Simulation summary

Formula  Symmetry  System  Method  Remark  Result  lab value
Co3Pd  Pmmm  -  MACE-MPA-0 (machine-learned potential)  -  cell volume per atom 12.2 A^3/atom  -
Ga4AlP5  R3m  -  MACE-MPA-0 (machine-learned potential)  -  cell volume per atom 20.9 A^3/atom  -
NiCuAl5  R3m  -  DFT-PBEsol  -  lattice parameter a 2.781 Å; c 44.47 Å  -
α′-Ag3In  Pm-3m, No. 221  copper substituting for silver (CuAg), 1 out of 24  DFT-PBEsol  -  substitution energy E_sub 0.33 eV  -
Ge2SeSnTe2  P3m1, No. 156  -  DFT (LDA)  -  elastic constant C33 52.51 GPa; elastic constant C44 36.48 GPa; isotropic Poisson ratio (VRH) 0.236; longitudinal wave velocity of the polycrystalline aggregate 3.620 km s⁻¹; isotropic aggregate V_S 2.128 km s⁻¹; Debye characteristic temperature from elastic data 237.4 K  -
C2NbSi  P63mc, No. 186  gallium substituting for silicon (GaSi), 1 out of 8  DFT-r2SCAN  doubtful: it includes the strain energy of another functional's geometry  substitution energy E_sub 0.57 eV  -
ordered Sn0.25Ge0.75  R3m, No. 160  (11-20) slab, 8.5-Å-thick slab passivated with hydrogen  DFT-PBE  -  electron affinity (EA) 3.86 eV  -
CaCdO4Zn2  Amm2, No. 38  -  BLYP+D3  -  cell volume per atom 15.4 A^3/atom  -
ordered Ga0.5Al0.5P  Cm, No. 8  -  DFT-PBEsol  -  formation enthalpy -0.49 eV per atom  -
β-NaFeO2-type MgN2Si  -  (010) slab, 16.2 Å thin film  DFT-PBEsol  -  theoretical lowest direct bandgap 3.276 eV  MgN2Si (Pna21): smallest direct gap = 6.35 eV (film, optical transmittance)
CoAl3  Pm-3m  (111) surface, 13.0 Å film  DFT-PBE  -  workfunction 4.27 eV  -
Pb7S2Te5  C2/m, No. 12  -  PW91  -  theoretical largest gap near E_F 0.472 eV; theoretical energy gap between occupied and unoccupied states 0.472 eV  -